Simulation summary

hexagonal CdTe (P6₄22, no. 181), +2% [0001] uniaxial strain by PBEsol → average volume per atom 30.6 Å³/atom [lab value: unstrained CdTe (F-43m): volume = 34.01 Å³/atom (diffraction)]
tetragonal Pd₅InP (P4/mmm, no. 123) by PBE → average volume per atom 15.9 Å³/atom
hexagonal KSnP (P6₃mc, no. 186) by MS2 → average volume per atom 29.3 Å³/atom
orthorhombic Mn₂FeCo (Pmm2, no. 25) by MEAM (force field) → average volume per atom 11.8 Å³/atom